Pb₂ZrTiO₆ [P4mm], +0.75% uniaxial strain along [110] by PET-MAD-S 1.6 (machine-learned potential) -> volume 13.8 Å³/atom
Cs₂YAgF₆ [Fm-3m], +3% biaxial strain in the (110) plane by PET-MAD-S 1.6 (machine-learned potential) -> volume 20.2 Å³/atom
GeSi₃C₃Sn [P3m1] by DFT-PBEsol -> volume 13.9 Å³/atom
AlB2-type CrB₂, at 16 GPa by DFT-PBE -> volume 7.2 Å³/atom; vs expt.: CrB2 (P6/mmm) at ambient pressure: volume = 7.82 Å³/atom (diffraction)
TiO₂ [P6₂22] by DFT-PBE -> volume 20.2 Å³/atom; vs expt.: TiO2 (P42/mnm): volume = 10.41 Å³/atom (diffraction)
CsPbCl3 [R3m], +0.5% biaxial strain in the (0001) plane by SevenNet-l3i5 (machine-learned potential) -> volume 37.9 Å³/atom; vs expt.: unstrained CsPbCl3 (Pm-3m): volume = 35.22 Å³/atom (diffraction)
PtNi₃Si₄ [R3], +2.4% uniaxial strain along [0001] by DFT (LDA) -> volume 11.9 Å³/atom
VNbCO [R3m] by DFT-r2SCAN -> volume 10.5 Å³/atom
HfTiGe₂ [Pmma], -0.75% biaxial strain in the (001) plane by MACE-MPA-0 (machine-learned potential) (remark: doubtful) -> volume 17.4 Å³/atom
CeRu2Si2 [I4/mmm], -0.5% biaxial strain in the (001) plane by SevenNet-0 (machine-learned potential) -> volume 17.1 Å³/atom; vs expt.: unstrained CeRu2Si2 (I4/mmm): volume = 17.15 Å³/atom (diffraction)
CaPt₅ [P6/mmm] by DFT-PBE -> volume 18.5 Å³/atom
Ca3SiSe [P3m1] by WC -> volume 27.8 Å³/atom